| compound | symmetry | system | functional | remark | result | experiment |
|---|---|---|---|---|---|---|
| calcium europium titanium oxide CaEuTi2O6 | I-42m | - | HSE06 | - | highest spin magnetic moment among all atomic sites 6.650 Bohr magnetons | - |
| strontium zirconium ruthenium oxide Sr2ZrRuO6 | P4/mmm | initially P4mm | HSE06 | - | highest spin magnetic moment among all atomic sites 1.256 Bohr magnetons | - |
| MgCd2CoO4 | P3m1 | - | r2SCAN | not the ground state | highest spin magnetic moment among all atomic sites 2.447 Bohr magnetons | - |
| Fe2Ge2O7 | C2/m | - | PBE+U | - | highest spin magnetic moment among all atomic sites 4.300 Bohr magnetons | - |
| manganese cobalt tin antimonide Mn2Co4SnSb | R-3m | - | rVV10 | - | highest spin magnetic moment among all atomic sites 3.279 Bohr magnetons | - |
| Rh11Co4Zn | P2/m | - | PBE | - | highest spin magnetic moment among all atomic sites 1.020 Bohr magnetons | - |
| hexagonal Gd2O3 | - | - | PBEsol | - | highest spin magnetic moment among all atomic sites 6.778 Bohr magnetons; energy difference ΔE with respect to the C2/m phase 6.71 meV/atom | - |
| sodium vanadium oxide Na5VO4 | Pmmn | - | PBE+U | - | highest spin magnetic moment among all atomic sites 1.860 Bohr magnetons | - |
| Sr2FeTeO6 | Fm-3m | - | PBEsol | - | highest spin magnetic moment among all atomic sites 3.636 Bohr magnetons | - |
| sodium manganese ruthenium oxide Na2Mn3RuO8 | P6_3mc | - | PBE+U | - | highest spin magnetic moment among all atomic sites 4.050 Bohr magnetons | - |
| strontium manganese oxide Sr2Mn2O5 | Pbam | -0.75% equibiaxial strain in (010) | PBE+U | not the ground state | highest spin magnetic moment among all atomic sites 3.802 Bohr magnetons | unstrained Sr2Mn2O5 (Pbam): ordered moment 3.44 μB (for Mn, 20 K, neutron powder diffraction) |
| FeNi2O3 | P-3m1 | - | PBE | - | highest spin magnetic moment among all atomic sites 3.723 Bohr magnetons | - |
| Na3MnCPO7 | P21/m | +2% uniaxial strain along [001] | PBE0 | - | highest spin magnetic moment among all atomic sites 4.596 Bohr magnetons | - |
| barium strontium iridium oxide Ba2SrIrO6 | Fm-3m | - | PBEsol | not the ground state | highest spin magnetic moment among all atomic sites 0.000 Bohr magnetons | - |
| manganese chloride MnCl2 | C2/m | - | HSEsol | - | highest spin magnetic moment among all atomic sites 4.556 Bohr magnetons | - |
| vanadium nickel aluminum oxide VNi2AlO6 | R3 | - | PBE | - | highest spin magnetic moment among all atomic sites 1.476 Bohr magnetons | - |
| lanthanum titanium aluminum oxide La3TiAl2O9 | Cmmm | - | r²SCAN+rVV10 | doubtful | highest spin magnetic moment among all atomic sites 0.703 Bohr magnetons | - |
| LiMn2O3 | C2/c | +3% biaxial strain in the (100) plane, other dimensions held | PBEsol | not the ground state | highest spin magnetic moment among all atomic sites 3.671 Bohr magnetons; ⟨σ∥⟩ (tension positive) 7.777 GPa | - |
| CoTeO3F | P2_1/c | - | PBE+U | - | highest spin magnetic moment among all atomic sites 3.100 Bohr magnetons | - |
| mercury chromium sulfide HgCr2S4 | Fd-3m | - | r²SCAN+rVV10 | - | highest spin magnetic moment among all atomic sites 3.030 Bohr magnetons | ordered moment 2.71 μB (for Cr, 4.2 K) |
| CdCl2-type NiCl2 | R-3m | +2% (0001) biaxial strain, out-of-plane dimension fixed | TASK | - | highest spin magnetic moment among all atomic sites 1.642 Bohr magnetons | unstrained NiCl2 (R-3m): ordered moment 2.11 μB (for Ni) |
| bismuth vanadium aluminum oxide BiVAl2O6 | R3 | - | HSE06 | - | highest spin magnetic moment among all atomic sites 1.590 Bohr magnetons | - |
| titanium nickel aluminum antimonide Ti10NiAl4Sb | I422 | - | PBE | - | highest spin magnetic moment among all atomic sites 0.000 Bohr magnetons | - |
| spinel MgV2O4 | Fd-3m | - | HSE06 | not the ground state | highest spin magnetic moment among all atomic sites 1.534 Bohr magnetons | ordered moment 0.47 μB (for V, the component along c, at a low temperature, by neutron diffraction, on a single crystal) |